compound, space group, system, functional, volume [Å³ per atom], experimental value
ScHfRh2, Fm-3m, -, rev-vdW-DF2, 16.8, -
BaPtInSn2, "Imm2, No. 44", -, PET-MAD-S 1.6 (machine-learned potential), 27.0, -
dolomite-type BaB2SnO6, -, -0.5% biaxial strain in the (0001) plane, r2SCAN, 12.9, -
chalcopyrite AgAlTe2, -, at 8 GPa, PBEsol, 26.5, AgAlTe2 (I-42d) at ambient pressure: volume = 29.31 Å³/atom (diffraction)
ScInN2, "P-4m2, No. 115", +1.5% uniaxial strain along [001], r2SCAN, 15.1, -
CsTlIn2I4, "P2/m, No. 10", +1% uniaxial strain along [010], r2SCAN, 47.0, -
TiNbMoCu, "F-43m, No. 216", -, r2SCAN, 15.5, -
CdHg3Se3Te, "R3m, No. 160", -, r2SCAN, 30.8, -
MgCu4Tl, "F-43m, No. 216", -, HSE06, 15.1, -
Ca2InGaAs2, "P4mm, No. 99", at 3 GPa, HISS, 24.7, -
beta-Lu2Si2O7, -, at 16 GPa, r2SCAN+rVV10, 11.3, "Lu2Si2O7 (C2/m) at ambient pressure: volume = 12.51 Å³/atom (293 K, diffraction)"
Sr2LiO2Br, "R-3m, No. 166", -, SevenNet-0 (machine-learned potential), 22.9, -